DFT results

tin mercury selenide (SnHgSe₂) (space group P4/mmm, no. 123) by DFT-LDA (remark: doubtful: it includes the strain energy of another functional's geometry) → ΔEf -0.28 eV/atom
lead silicide (PbSi₃) (space group P4̄m2, no. 115) by DFT-LDA (remark: doubtful: it includes the strain energy of another functional's geometry) → ΔEf 0.29 eV/atom
Pt₄Se₇Te (space group P3m1, no. 156) by DFT-LDA (remark: doubtful: it relaxed to a cell whose proportions differ from the given one's by over 8%) → ΔEf -0.41 eV/atom
Cd3HfRh8 (space group P3m1) by AM05 → ΔEf -0.18 eV/atom
strontium tantalum chloride (SrTaCl₇) (space group P2₁/m, no. 11) by DFT-LDA (remark: doubtful: it includes the strain energy of another functional's geometry) → ΔEf -1.95 eV/atom
niobium vanadium ruthenium germanide (NbVRu₃Ge₂) (space group R3m, no. 160) by RPA@r2SCAN → ΔEf -0.41 eV/atom
Sc₄Sb₂PSe (space group P4/mmm, no. 123) by HSE06 hybrid DFT → ΔEf -1.38 eV/atom
tantalum tungsten nitride (TaWN₂) (space group Imm2, no. 44) by r2SCAN meta-GGA → ΔEf -0.76 eV/atom
barium phosphide (BaP₃) (space group P2₁/c, no. 14) by rMS-RPBEl (remark: doubtful: it includes the strain energy of another functional's geometry) → ΔEf -0.72 eV/atom
cadmium mercury beryllium telluride (Cd₂HgBeTe₄) (space group Cm, no. 8) by r2SCAN meta-GGA → ΔEf -0.40 eV/atom
MgB₂GeN₄ (space group I4̄2m, no. 121) by DFT-LDA → ΔEf -0.82 eV/atom
Zr3Mn2Pd (space group P4/mmm) by r2SCAN meta-GGA → ΔEf -0.20 eV/atom
Hf4CAs (space group I41md) by SevenNet-0 (machine-learned potential) → ΔEf -0.54 eV/atom
chromium titanium tantalum carbide (CrTiTaC₃) (space group Imm2, no. 44) by RPA@PBEsol (remark: doubtful: it includes the strain energy of another functional's geometry) → ΔEf -0.50 eV/atom
Cs₄Au₂AsSb (space group Amm2, no. 38) by r2SCAN meta-GGA → ΔEf -0.63 eV/atom
C₆H₄BClF₃NO₂ (space group C2/c, no. 15) by MS-B86bl (remark: doubtful: it includes the strain energy of another functional's geometry) → ΔEf -0.68 eV/atom
In2GaBAs4 (space group I-42m) by DFT-LDA (remark: doubtful: it includes the strain energy of another functional's geometry) → ΔEf -0.06 eV/atom
AlB2-type MgB₂ (space group P6/mmm, no. 191) by DFT-LDA → ΔEf -0.17 eV/atom; vs experimental value: formation enthalpy = -51.5 kJ/mol, or -0.178 eV/atom (calorimetry)
TaCo₂Ga intermetallic (space group P4/mmm, no. 123) by DFT (PBEsol) → ΔEf -0.24 eV/atom
Pd2AuCuSn4 (space group P-31m) by vdW-DF3-opt2 (remark: doubtful: it includes the strain energy of another functional's geometry) → ΔEf -0.30 eV/atom
NbAg₂ intermetallic (space group Immm, no. 71) by DFT (PBEsol) → ΔEf 0.25 eV/atom
Mn₄CoNi₇Al₄ intermetallic (space group P4̄3m, no. 215) by SevenNet-0 (machine-learned potential) → ΔEf -0.43 eV/atom
TaTi₃SiC₂ (space group Cmcm, no. 63) by vdW-DF3-opt2 → ΔEf -0.83 eV/atom
rubidium lead telluride (Rb₂PbTe₂) (space group Ibam, no. 72) by PET-OMAD-S (machine-learned potential) → ΔEf -0.73 eV/atom
barium tungsten indium oxide (Ba₂WInO₆) (space group Fm3̄m, no. 225) by DFT-LDA → ΔEf -2.69 eV/atom
Sr₃Sb₂P (space group P6̄2m, no. 189) by PET-MAD-S 1.6 (machine-learned potential) → ΔEf -1.18 eV/atom
L10 FeNi₂Ga (space group I4/mmm, no. 139) by DFT (PBEsol) → ΔEf -0.24 eV/atom
silver phosphide (Ag₃P) (space group Pm3̄m, no. 221) by HSE06 hybrid DFT → ΔEf 0.11 eV/atom
Zr₆GeSb₂ (space group P6̄2m, no. 189), P6̄2m-type order, 42% pairs of dissimilar atoms by PET-MAD-S 1.6 (machine-learned potential) → ΔEf -0.72 eV/atom
Ti2Cu7 (space group Fmmm) by optB86b-vdW (remark: doubtful: it includes the strain energy of another functional's geometry) → ΔEf -0.05 eV/atom
In₄BiAs₂Sb (space group P4̄m2, no. 115) by WC (remark: doubtful: it includes the strain energy of another functional's geometry) → ΔEf -0.07 eV/atom
Hf₄SnS₈Te₂ (space group P3m1, no. 156) by rVV10 → ΔEf -1.29 eV/atom